When ordered ZnS0.5Se0.25Te0.25 (P3m1, No. 156) is calculated with BEEF-vdW, the formation energy from the elements is -0.68 eV atom⁻¹.
We ran r2SCAN+SOC on CsK2TlCl4 (P2/m, No. 10) (+2.4% biaxial strain in the (001) plane) and found that its cell volume per atom is 35.0 Å³ per atom.
We ran optB86b-vdW on Al3BP3As (Pmm2, No. 25) (+1.5% biaxial strain in the (001) plane, other dimensions held) and found that its E_strained − E_unstrained is 5.085 meV atom⁻¹ and its half-trace of the in-plane stress tensor (compression negative) is 2.836 GPa.
We ran PET-OMat-S (machine-learned potential) on BaSrAu4 (P6/mmm) and found that its modulus of rigidity (Hill average) is 13.87 GPa, its Young's modulus (Voigt–Reuss–Hill average) is 37.78 GPa, its second-order elastic constant C11 is 83.71 GPa, its second-order elastic constant C12 is 64.42 GPa, its second-order elastic constant C13 is 28.99 GPa and its second-order elastic constant C33 is 44.18 GPa.
When HfIr2Ga (I4/mmm) (-1.6% biaxial strain in the (001) plane) is calculated with LDA, the DOS near EF (about ±0.2 eV) is 0.274 states/eV per atom, the average band velocity magnitude at EF is 8.127 10⁵ m/s, the E_strained − E_unstrained is 8.332 meV atom⁻¹ and the half-trace of the in-plane stress tensor (compression negative) is -5.173 GPa.
We ran PBEsol on MgTlBiCl6 (P312, No. 149) (-1.2% biaxial strain in the (11-20) plane) and found that its E_strained − E_unstrained is 0.547 meV atom⁻¹ and its half-trace of the in-plane stress tensor (compression negative) is -0.241 GPa.
We ran LDA on TlSbF6 (R-3) and found that its computed bandgap energy is 4.27 eV.
We ran HSE06 on ordered Mg0.5Zn1.5GeO4 (R-3m, No. 166) and found that its formation energy from the elements is -1.84 eV atom⁻¹.
When InAl3B2Sb6 (P3m1) is calculated with HSE06, the computed bandgap energy is 0.00 eV.
When ordered Mg0.75Cd0.25At2 (I-42m, No. 121) is calculated with rVV10, the modulus of rigidity (Hill average) is 5.57 GPa, the Young's modulus (Voigt–Reuss–Hill average) is 14.93 GPa, the max. Γ phonon freq. (computed cell) is 280.3 cm^-1, the mixing energy relative to MgAt2 and CdAt2 in the P42/nmc structure is 0.488 meV atom⁻¹ and the polycrystalline Poisson's ratio ν (Hill average) is 0.341.
We ran LDA on Y2Ru3Ni (R-3m, No. 166) and found that its cell volume per atom is 16.2 Å³ per atom.
When Ni3Co4Ge2 (P-3m1, No. 164) is calculated with PBEsol+SOC, the DOS near EF (about ±0.2 eV) is 1.149 states/eV per atom, the maximum spin magnetic moment on a single atom is 1.219 μB and the maximum magnitude of the site-projected orbital moment is 0.068 μB.
We ran HSE06 on TiRuAl2 (Fm-3m, No. 225) (remark: doubtful: it includes the strain energy of another functional's geometry) and found that its formation energy from the elements is -0.54 eV atom⁻¹.
When CuHg2GaTeS3 (P1, No. 1) is calculated with r2SCAN, the lowest zone-centre optic mode frequency (negative when imaginary) is 28.03 cm^-1.
When Cu5Sn (P2/m, No. 10) is calculated with r2SCAN (remark: doubtful: the k-mesh, or the interpolation on it, may be too coarse), the a-axis lattice constant is 3.903 Å, the b-axis lattice constant is 3.894 Å and the unit-cell parameter c is 5.543 Å.
When MnAl2Si (P63/mmc) is calculated with PBEsol+DMFT, the computed bandgap energy is 0.00 eV.
When Cs2AgRhCl6 (P-3m1) is calculated with AM05, the computed bandgap energy is 1.32 eV.
When KHg2InSe4 (I222) is calculated with r2SCAN+rVV10, the computed smallest direct gap is 1.746 eV.
We ran HSE06 on CaAg3Ga2 (Cmmm, No. 65) (+2% biaxial strain in the (001) plane, other dimensions held) (remark: doubtful) and found that its E_strained − E_unstrained is 7.032 meV atom⁻¹.
When Pt4Pd6LiAu (I4/mmm, No. 139) is calculated with AM05, the DOS near EF (about ±0.4 eV) is 1.288 states/eV per atom.
We ran PBEsol on YPdP (P6_3/mmc, No. 194) and found that its computed bandgap energy is 0.00 eV.
When TiMnCoGe (F-43m, No. 216) is calculated with HSE06, the computed bandgap energy is 1.22 eV.
We ran PBEsol on LaLu2Cu (P4mm) and found that its DOS near EF (about ±0.2 eV) is 1.380 states/eV per atom and its average band velocity magnitude at EF is 2.632 10⁵ m/s.
When unstrained Ta2O5 (phase not stated) is measured, the band gap is 3.85 eV (crystalline). We ran r2SCAN+SOC on B-Ta2O5 (-1.5% biaxial strain in the (001) plane, other dimensions held) and found that its computed bandgap energy is 3.74 eV.
When ordered Mg0.5Zn0.5RhGa (P-3m1, No. 164) is calculated with PBEsol+DMFT, the largest long-lived d-shell local moment in the paramagnetic state is 0.027 μB, the maximum instantaneous local moment of a d shell is 1.103 μB and the m*/m_band is 1.059.
When Na2CsNbO4 (I-42m, No. 121) (-2% biaxial strain in the (001) plane) is calculated with BLYP+D3(BJ), the cell volume per atom is 17.3 Å³ per atom.
We ran r2SCAN+rVV10 on Ta2Mn3Be (R-3m, No. 166) and found that its DOS near EF (about ±0.2 eV) is 1.005 states/eV per atom.
Experiment gives unstrained InVO4 (Cmcm) a volume of 13.53 Å³/atom (diffraction). When orthorhombic InVO4 (+0.8% uniaxial strain along [100]) is calculated with PET-OMat-S+D3(BJ) (machine-learned potential), the cell volume per atom is 14.0 Å³ per atom.
We ran HSE06 on RbCa2Cl5 (Immm, No. 71) (+3.6% shear strain between [010] and [100]) and found that its lowest zone-centre optic mode frequency (negative when imaginary) is 31.17 cm^-1.
When Hf6CNO (P312, No. 149) (-4.5% uniaxial strain along [1-100]) is calculated with PET-OMAD-S (machine-learned potential) (remark: without LO-TO splitting), the top zone-centre optical mode is 630 cm^-1.
We ran r2SCAN on Rb2ZnGeSe4 (I-42m, No. 121) (-2% biaxial strain in the (100) plane) and found that its E_strained − E_unstrained is 4.842 meV atom⁻¹ and its half-trace of the in-plane stress tensor (compression negative) is -1.402 GPa.
We ran HSE06 on Au4Al (Cmmm, No. 65) and found that its DOS near EF (about ±0.2 eV) is 0.245 states/eV per atom.